DFT results

According to LDA, Ir2CuPtAl4 in C222 has a volume of 13.4 A^3/atom.

At the r2SCAN level, Cu₂ZnSnSe₂S₂ in Pmn2₁ shows a volume of 21.4 A^3/atom.

According to PBEsol, PdSi in Pm3̄m has a volume of 13.9 A^3/atom. In experiments on PdSi (Pnma), the volume is 14.51 Å³/atom (diffraction).

According to rVV10, KSnFI₂ in P2₁/m (+1.5% (001) biaxial strain) has a volume of 32.5 A^3/atom.

At the PET-OMat-S (machine-learned potential) level, AuPt₂Sn in P4/mmm shows a volume of 17.5 A^3/atom.

At the N12-SX level, CaMg₂NAs in P4/mmm shows a volume of 16.8 A^3/atom.

According to SCAN+rVV10, ZrSi4C5 in P3m1 has a volume of 11.4 A^3/atom.

According to vdW-DF2, Ca₃Te₂Se in Immm has a volume of 32.2 A^3/atom.

According to r2SCAN, Mg₃Y₆Cu₂Ni in Cmmm has a volume of 24.1 A^3/atom.

At the HSE06 level, AlIn3P2AsSb in P1 shows a volume of 27.0 A^3/atom.

At the LDA level, MgAs2O6 in C2/m shows a volume of 11.9 A^3/atom.

According to r2SCAN, PrAuSn in P6₃mc has a volume of 25.9 A^3/atom.

At the CHGNet 0.3.0 (machine-learned potential) level, wurtzite CdTe in P6₃mc (ε_[0001] = -0.5%, uniaxial) shows a volume of 36.5 A^3/atom. In the lab, unstrained CdTe (F-43m) shows a volume of 34.01 Å³/atom (diffraction).

According to r2SCAN, Rb₄Au₂HCl in P2/m has a volume of 37.2 A^3/atom.

At the rVV10 level, TaWS₃Te in P3m1 shows a volume of 21.0 A^3/atom.

At the PBEsol level, KAu₂PSe₄ in I222 (pressurized to 4.5 GPa) shows a volume of 23.0 A^3/atom.

According to PBEsol, α-AgGaO₂ in R3̄m has a volume of 11.9 A^3/atom. When AgGaO2 (Pna21) is measured, the volume is 13.59 Å³/atom (293 K, diffraction).

At the rev-vdW-DF2 level, ZrTeS₄ in P2/m shows a volume of 23.7 A^3/atom.

According to LDA, BeCd₄Se₃Te₂ in Imm2 has a volume of 27.2 A^3/atom.

At the r2SCAN level, InGe in Fd3̄m shows a volume of 22.6 A^3/atom.

At the LDA level, Mg₂SSe in P3m1 shows a volume of 23.5 A^3/atom.

According to PBEsol, Bi3SbS4O4 in Amm2 has a volume of 18.2 A^3/atom.

According to HSE06, LaSc₂Ga₂ in I4/mmm has a volume of 24.3 A^3/atom.

According to BEEF-vdW, SrCu2SiSe4 in I-42m has a volume of 24.1 A^3/atom.